{"formula": "cubic SrRuO3", "sg": "Pm-3m", "measured": "SrRuO3 (Pnma): volume 12.08 Å³/atom (diffraction)", "xc": "PET-OMat-S (machine-learned potential)", "volume [Å³ per atom]": 12.5}
{"formula": "P1 Pb1 Sb1 Zn1", "sg": "I2₁2₁2₁", "xc": "r2SCAN+rVV10+SOC", "remark": "doubtful: it includes the strain energy of another functional's geometry", "formation energy [eV per atom]": 0.03}
{"formula": "Ag1 K1 O1", "sg": "F4̄3m", "xc": "MACE-MPA-0 (machine-learned potential)", "lowest optical phonon at the zone centre (negative if imaginary) [cm⁻¹]": 93.49}
{"formula": "ZrSiO4", "sg": "Cmmm", "measured": "ZrSiO4 (body-centred tetragonal, I41/amd): band gap 6.5 eV (approximate experimental value)", "xc": "HSE06", "calculated band gap [eV]": 3.09}
{"formula": "Mo3WSe8", "case": "sheet", "xc": "r2SCAN", "ionization energy [eV]": 5.32}
{"formula": "CdMg4S5", "sg": "R3m", "xc": "SevenNet-0 (machine-learned potential)", "shear modulus (Hill average) [GPa]": 20.66, "Young's modulus (Hill average) [GPa]": 54.91, "elastic constant C11 [GPa]": 87.36, "elastic constant C12 [GPa]": 39.14, "elastic constant C13 [GPa]": 34.09, "elastic constant C33 [GPa]": 91.98}
{"formula": "Cu9InSn2", "sg": "P2", "xc": "PBEsol", "density of states within about 0.4 eV of the Fermi level [states/eV per atom]": 0.290}
{"formula": "C2 Mo3 N4 Ti3", "sg": "P3m1", "xc": "optB86b-vdW", "calculated band gap [eV]": 0.00}
{"formula": "Ge2 O6 Sc1 Ta1", "sg": "Amm2", "xc": "r2SCAN", "hole mass (harmonic mean over directions) [m_e]": 0.848}
{"formula": "Ir3 O8 Ru1", "sg": "R3̄", "xc": "SevenNet-0 (machine-learned potential)", "shear modulus (Hill average) [GPa]": 93.95, "Young's modulus (Hill average) [GPa]": 252.6, "elastic constant C11 [GPa]": 401.7, "elastic constant C12 [GPa]": 211.4, "elastic constant C13 [GPa]": 206.5, "elastic constant C33 [GPa]": 384.6}
{"formula": "Al1 Co1 Ru1", "sg": "F4̄3m", "xc": "SevenNet-0 (machine-learned potential)", "formation energy [eV per atom]": 0.27}
{"formula": "Au1 In1", "sg": "Pm3̄m", "xc": "PBE", "remark": "doubtful: it includes the strain energy of another functional's geometry", "energy relative to the Cm structure [meV/atom]": -21.98}